First-principles data

crystal	space group	case	measured	method	calculated minimum direct energy gap [eV]
cubic ZnRuCs2C6N6	#225	-	-	revPBE0	6.942
rhombohedral TaLi7O6	#146	+2.4% uniaxial strain along [0001], other dimensions held	-	QSGW	8.342
gamma-Mg2GeO4	-	-	Mg2GeO4 (spinel, Fd-3m): optical gap = 5.1 eV (film, spectroscopic ellipsometry)	HSE06	5.211
SrZnO2	Pnma	at 4 GPa	SrZnO2 (Pnma): band gap = 3.95 eV (nanostructure, optical absorption edge)	r²SCAN	2.886